Calculated properties

We ran hybrid DFT (HSE06) on Re$_{3}$Se$_{4}$Cl (P$\bar{1}$, no. 2) and found that its calculated direct band gap is 1.91 eV. When LaGeSbO$_{6}$ (P312, no. 149) is calculated with hybrid DFT (HSE06), the calculated direct band gap is 5.72 eV. When CsSrSb (P4/nmm) is calculated with hybrid DFT (HSE06), the calculated direct band gap is 2.06 eV. When LiOH (P2$_{1}$2$_{1}$2$_{1}$, no. 19) is calculated with DFT (r2SCAN), the calculated direct band gap is 5.46 eV. When BeInF$_{3}$ (Pbca, no. 61) is calculated with r2SCAN+rVV10, the calculated direct band gap is 1.53 eV. When PbO (P6$_{3}$mc, no. 186) is calculated with hybrid DFT (HSE06), the calculated direct band gap is 2.31 eV. In the lab, PbO (P4/nmm) shows a smallest direct gap of 2.84 eV (300 K, optical absorption). We ran hybrid DFT (HSE06) on SnGeO2 (P21) and found that its calculated direct band gap is 3.05 eV. When TlPbErO$_{3}$ (Pnma, no. 62) is calculated with DFT (PBEsol) (remark: 4f levels left out), the calculated direct band gap is 2.02 eV. We ran hybrid DFT (HSE06) on PbSn$_{2}$S$_{6}$ (P$\bar{3}$1m, no. 162) and found that its calculated direct band gap is 1.67 eV. When TaReO$_{6}$ (P2$_{1}$, no. 4) is calculated with hybrid DFT (HSE06), the calculated direct band gap is 2.32 eV. When NiAs-type MgTe (P63/mmc) is calculated with hybrid DFT (HSE06), the calculated direct band gap is 2.80 eV. Experimentally, MgTe (F-43m) has a band gap of 3.6 eV. When Nd3YTi4O14 (R-3m) is calculated with hybrid DFT (HSE06) (remark: 4f levels left out), the calculated direct band gap is 4.48 eV. We ran hybrid DFT (HSE06) on Lu5ScGa10O24 (I4122) and found that its calculated direct band gap is 5.25 eV. We ran hybrid DFT (HSE06) on Cs2ThI6 (Fm-3m) and found that its calculated direct band gap is 3.83 eV. When Na$_{2}$PbF$_{6}$ (P$\bar{3}$1m, no. 162) is calculated with hybrid DFT (HSE06), the calculated direct band gap is 5.72 eV. When LaBS3 (Pna21) is calculated with hybrid DFT (HSE06), the calculated direct band gap is 3.49 eV. When it is measured, the band gap is 2.9 eV (powder, diffuse reflectance). We ran hybrid DFT (HSE06) on KLi2As (P63/mmc) and found that its calculated direct band gap is 1.01 eV. We ran hybrid DFT (HSE06) on SrBiO$_{2}$Cl (Cmcm, no. 63) and found that its calculated direct band gap is 4.65 eV. In experiments on it, the band gap is 3.5 eV (powder). We ran r2SCAN+U on CrMoO6 (Imm2) and found that its calculated direct band gap is 2.43 eV. When ZnSb$_{2}$O$_{6}$ (P4$_{2}$/mnm, no. 136) is calculated with hybrid DFT (HSE06), the calculated direct band gap is 2.84 eV. Experimentally, it has a band gap of 3.31 eV (single crystal, 295 K, UV-vis absorption edge). We ran DFT (r2SCAN) on Rb$_{2}$NaPdF$_{5}$ (I4mm, no. 107) and found that its calculated direct band gap is 1.67 eV. We ran hybrid DFT (HSE06) on defect chalcopyrite MgGa$_{2}$Se$_{4}$ and found that its calculated direct band gap is 2.97 eV. In the lab, MgGa2Se4 (I-4) shows a band gap of 2.96 eV (defect chalcopyrite-like, tetragonal, powder, 300 K, UV-Vis-NIR diffuse reflectance). We ran hybrid DFT (HSE06) on KSiHS (P2$_{1}$/m, no. 11) and found that its calculated direct band gap is 1.97 eV. We ran hybrid DFT (HSE06) on TlAlS$_{2}$ (I4/mcm, no. 140) and found that its calculated direct band gap is 1.36 eV.